Q: What does DFT-r2SCAN give for a Sr_Ti center in rhombohedral BaTiO3 in R3m, #160 (1 in every 7 substituted)?
A: The total spin magnetic moment of the cell is 1.999 μ_B and the largest atomic spin magnetic moment is 0.138 μ_B.

Task: estimate the GAM result for SrPd2Ga3 in P6/mmm, #191.
Answer: DOS near EF (about ±0.4 eV) 0.489 states/eV per atom

Q: What does DFT-r2SCAN give for CaTaGe (101) in P4/nmm, #129 (thickness t = 7.2 Å)?
A: The ⟨dNN⟩ is 2.761 Å, the film thickness measured between the outermost atomic centers is 6.096 Å and the shortest interatomic distance d_min is 2.599 Å.

Task: estimate the DFT-HSE06 result for Mn in P6/mmm.
Answer: computed VBM–CBM gap 0.0 eV
As measured, Mn (P4132) has a band gap of 0 eV (a metal, no gap).

Q: What does DFT-PBEsol give for Nb5Cr in Cmmm, #65?
A: The DOS near EF (about ±0.2 eV) is 1.269 states/eV per atom.

Task: estimate the r2SCAN+D3(BJ)-ATM result for VCu2 in I4/mmm, #139.
Answer: DOS near EF (about ±0.2 eV) 0.791 states/eV per atom and average electron speed at the Fermi level 4.204 10⁵ m/s

Task: estimate the HISS result for a two-dimensional crystal of ScOCl in Pmmn, #59 (3-layer-thick film).
Answer: ionisation energy 9.9 eV

Task: estimate the PBEsol0 result for InAl3P2As2 in P3m1, #156.
Answer: computed largest Eg near the Fermi energy 2.897 eV and computed E_gap (HOMO-LUMO) 2.897 eV

Q: What does MACE-MPA-0 (machine-learned potential) give for a Sb_Te center (next to 3 In, 2 Pb and 1 Th) in ThIn2PbTe4 in P2/m, #10 (1 in every 16 substituted)?
A: The substitution energy E_sub is 1.1 eV.

Task: estimate the vdW-DF-C09 result for CaIrIn2 in Cmcm.
Answer: DOS near EF (about ±0.2 eV) 0.471 states/eV per atom

Task: estimate the HSE12s result for GaAlBAs3 in Cm.
Answer: computed largest Eg near the Fermi energy 1.299 eV and computed E_gap (HOMO-LUMO) 1.299 eV

Q: What does DFT (LDA) give for a Si_Ge center in GeBiTe3 in P-1, #2 (1 in every 6 substituted) (remark: doubtful: it includes the strain energy of another functional's geometry)?
A: The substitution energy E_sub is 0.3 eV.